According to HSE06 (partly with r2SCAN force constants) + T-matrix and Boltzmann transport, Al on Ga's site in ZnInGaO4 (space group R3m) (ordered model, neutral, 1e20 defects/cm³, averaged over directions) (remark: the same calculation in r2SCAN missed its lab check; the real, disordered material conducts heat much less well) has a lattice thermal conductivity at 200 K of 42.8 W/(m K), a lattice thermal conductivity at 400 K of 17.4 W/(m K) and a lattice thermal conductivity at 600 K of 10.9 W/(m K). At the PBEsol (partly with r2SCAN force constants) + T-matrix and Boltzmann transport level, I replacing As (I_As) in zinc-blende gallium arsenide (space group F-43m) (charge +2, no free-carrier scattering, 1e20 defects/cm³) (remark: the same calculation in r2SCAN missed its lab check on dopants that give free carriers; the defect's scattering is probably a little low) shows a lattice thermal conductivity at 200 K of 28.0 W/(m K), a lattice thermal conductivity at 400 K of 15.9 W/(m K) and a lattice thermal conductivity at 600 K of 11.1 W/(m K). According to HSE06 (partly with r2SCAN force constants) + T-matrix and Boltzmann transport, In replacing Si (In_Si) in beta-silicon carbide (charge -1, no free-carrier scattering, 1e20 defects/cm³) (remark: the same calculation in r2SCAN missed its lab check on dopants that give free carriers; the defect's scattering is probably a little low; may not be converged in the phonon mesh; from a small supercell, whose images affect the defect strongly) has a lattice thermal conductivity at 200 K of 278 W/(m K), a lattice thermal conductivity at 400 K of 175 W/(m K) and a lattice thermal conductivity at 600 K of 128 W/(m K). At the r2SCAN + T-matrix and Boltzmann transport level, Zn replacing Al (Zn_Al) in zinc-blende aluminum arsenide (space group F-43m) (charge -1, no free-carrier scattering, 1e20 defects/cm³) (remark: this method missed its lab check on dopants that give free carriers; the defect's scattering is probably a little low) shows a lattice thermal conductivity at 200 K of 69.8 W/(m K), a lattice thermal conductivity at 400 K of 38.3 W/(m K) and a lattice thermal conductivity at 600 K of 26.6 W/(m K). At the r2SCAN + T-matrix and Boltzmann transport level, a C interstitial defect (Cᵢ) in c-boron nitride (charge +1, 1 unpaired electron, no free-carrier scattering, 1e20 defects/cm³) (remark: this method missed its lab check on dopants that give free carriers; the defect's scattering is probably a little low; leaves out scattering by the defect's spin or reorientation) shows a lattice thermal conductivity at 200 K of 715 W/(m K), a lattice thermal conductivity at 400 K of 309 W/(m K) and a lattice thermal conductivity at 600 K of 249 W/(m K). At the r2SCAN + T-matrix and Boltzmann transport level, a Fe interstitial defect (Feᵢ) in diamond cubic silicon (neutral, 2 unpaired electrons, 1e20 defects/cm³) (remark: this method missed its lab check; leaves out scattering by the defect's spin or reorientation) shows a lattice thermal conductivity at 200 K of 138 W/(m K), a lattice thermal conductivity at 400 K of 70.3 W/(m K) and a lattice thermal conductivity at 600 K of 48.3 W/(m K). According to HSE06 (partly with r2SCAN force constants) + T-matrix and Boltzmann transport, interstitial Mg in zinc-blende GaP (space group F-43m) (charge +2, no free-carrier scattering, 1e20 defects/cm³) (remark: the same calculation in r2SCAN missed its lab check on dopants that give free carriers; the defect's scattering is probably a little low) has a lattice thermal conductivity at 200 K of 92.2 W/(m K), a lattice thermal conductivity at 400 K of 48.6 W/(m K) and a lattice thermal conductivity at 600 K of 33.3 W/(m K). As measured, InN (P63mc) has a thermal conductivity of 120 W/(m K) (295 K). According to r2SCAN + Boltzmann transport (3- and 4-phonon and isotope scattering), wurtzite indium nitride (averaged over directions) (remark: only informally compared with measurements) has a lattice thermal conductivity at 200 K of 205 W/(m K), a lattice thermal conductivity at 300 K of 118 W/(m K), a lattice thermal conductivity at 400 K of 80.7 W/(m K) and a lattice thermal conductivity at 600 K of 47.8 W/(m K).